{"formula": "tetracobalt nitride", "sg": "#221", "case": "ferromagnetic order", "xc": "vdW-DF-cx", "mean density of states in a window of roughly ±0.4 eV centred on EF [states/eV per atom]": 1.260, "spin polarization near EF [%]": -70.13, "largest atomic spin magnetic moment [μ_B]": 1.864, "expt.": "Co4N (Pm-3m): ordered moment 1.43 μB (film, for Co, 300 K, XMCD)"}
{"formula": "MoTaV2P4", "sg": "#187", "case": "ε_biax = -2% in the (0001) plane", "xc": "revPBE", "mean density of states in a window of roughly ±0.4 eV centred on EF [states/eV per atom]": 0.388}
{"formula": "Hg3Mn", "sg": "#123", "xc": "RPBE", "mean density of states in a window of roughly ±0.4 eV centred on EF [states/eV per atom]": 0.501, "largest atomic spin magnetic moment [μ_B]": 3.938}
{"formula": "PdPtMn2", "sg": "#47", "xc": "DFT (LDA)", "remark": "doubtful: the run may have ended in a false, metastable or unconverged electronic or spin state", "mean density of states in a window of roughly ±0.4 eV centred on EF [states/eV per atom]": 0.693}